DFT results

With HSEsol, we obtain for CuIn15Te8S16 (space group Cm) a formation enthalpy of -0.51 eV atom⁻¹.
Calculations on trigonal Li2 O4 Si1 Sr1 (space group P3121, trigonal) with r²SCAN+rVV10 yield a formation enthalpy of -2.94 eV atom⁻¹.
With r²SCAN+rVV10, we obtain for Li2SiO3 (space group Cmc21) a formation enthalpy of -2.77 eV atom⁻¹. As measured, it has a formation enthalpy of -1649.5 kJ/mol (single crystal, 298.15 K).
With r²SCAN, we obtain for tetragonal Al1 Pt2 Zn1 (space group P4/mmm, tetragonal) a formation enthalpy of -0.86 eV atom⁻¹.
Calculations on monoclinic Bi1 Ca1 La1 O6 Sr1 (space group Pc, monoclinic) with HSE06 yield a formation enthalpy of -2.45 eV atom⁻¹.
With r²SCAN, we obtain for tetragonal Al5 Fe1 (space group I4/mcm, tetragonal) a formation enthalpy of -0.10 eV atom⁻¹.
Calculations on monoclinic Ba7 O32 W8 Y1 (space group C2, monoclinic) with B3LYP yield a formation enthalpy of -2.89 eV atom⁻¹.
Calculations on trigonal Mg2 Ni2 O9 Ta2 (space group P-3c1, trigonal) with r²SCAN+U yield a formation enthalpy of -2.67 eV atom⁻¹.
Calculations on rhombohedral As2 S2 Se1 (space group R-3m, rhombohedral) with optB86b-vdW yield a formation enthalpy of -0.10 eV atom⁻¹.
With r²SCAN+rVV10, we obtain for rhombohedral Mg1 O6 Ti2 Zn1 (space group R3, rhombohedral) a formation enthalpy of -3.00 eV atom⁻¹.
Calculations on tetragonal Fe1 La2 Mn3 Si4 (space group P-4m2, tetragonal) with r²SCAN yield a formation enthalpy of -0.59 eV atom⁻¹.
With r²SCAN+rVV10, we obtain for monoclinic As3 Sb1 Sn2 Zn2 (space group C2, monoclinic) a formation enthalpy of -0.19 eV atom⁻¹.
With r²SCAN, we obtain for Mg2HfO4 (space group P4122) a formation enthalpy of -3.28 eV atom⁻¹.
Calculations on Pb2O3 (space group P21/c) with HSE06 yield a formation enthalpy of -0.87 eV atom⁻¹. As measured, it has a formation enthalpy of -491.7 kJ/mol (298 K).
Calculations on monoclinic Li3 O4 Ta1 (space group P2/c, monoclinic) with r²SCAN yield a formation enthalpy of -2.71 eV atom⁻¹.
With r²SCAN, we obtain for rhombohedral C2 Ti1 U1 (space group R-3m, rhombohedral) (non-spin-polarized) a formation enthalpy of -0.54 eV atom⁻¹.
With r²SCAN, we obtain for orthorhombic C1 Ta1 Ti1 (space group Pnma, orthorhombic) a formation enthalpy of -0.72 eV atom⁻¹.
Calculations on rhombohedral Al8 C7 Ti1 (space group R-3m, rhombohedral) with HSE06 yield a formation enthalpy of -0.23 eV atom⁻¹.
Calculations on tetragonal Si3 Ti5 (space group I4/mcm, tetragonal) with PBEsol yield a formation enthalpy of -0.81 eV atom⁻¹. As measured, Si3 Ti5 (Mn5Si3 type, P63/mcm) has a formation enthalpy of -580 kJ/mol (298 K).
Calculations on trigonal O6 Sb1 Ti1 Tl1 (space group P312, trigonal) with r²SCAN yield a formation enthalpy of -1.91 eV atom⁻¹.
With r²SCAN, we obtain for triclinic Mo1 O32 S8 Te7 (space group P1, triclinic) a formation enthalpy of -1.10 eV atom⁻¹.
Calculations on orthorhombic Ga4 Hg1 Sb4 Te1 (space group Imm2, orthorhombic) with r²SCAN+rVV10 yield a formation enthalpy of -0.19 eV atom⁻¹.
Calculations on BaAgTe2 (space group P4/nmm) with r²SCAN yield a formation enthalpy of -1.08 eV atom⁻¹.
Calculations on tetragonal Be1 Cu3 S4 (space group I-42m, tetragonal) with r²SCAN yield a formation enthalpy of -0.48 eV atom⁻¹.
Calculations on ScCuZn (space group Amm2) with r²SCAN yield a formation enthalpy of -0.33 eV atom⁻¹.
With HSE06, we obtain for wolframite-type ScNbO4 a formation enthalpy of -3.22 eV atom⁻¹.
With r²SCAN, we obtain for tetragonal Cu2 Hg1 S4 Sn1 (space group I-42m, tetragonal) a formation enthalpy of -0.39 eV atom⁻¹.
With r²SCAN, we obtain for orthorhombic Ge1 Ir1 (space group Pnma, orthorhombic) a formation enthalpy of -0.34 eV atom⁻¹. In experiments on it, the formation enthalpy is -66.21 kJ/mol, or -0.3431 eV/atom (direct synthesis calorimetry).
Calculations on La3Co2Al3 (space group Cmcm) with r²SCAN yield a formation enthalpy of -0.28 eV atom⁻¹.
Calculations on cubic Ag8 H1 (space group Fm-3m, cubic) (non-spin-polarized) with r²SCAN yield a formation enthalpy of 0.09 eV atom⁻¹.
With PBEsol, we obtain for TbNiGe2 (space group Cmcm) a formation enthalpy of -0.79 eV atom⁻¹.
Calculations on monoclinic Cu5 Mn1 (space group C2/m, monoclinic) with r²SCAN yield a formation enthalpy of 0.00 eV atom⁻¹.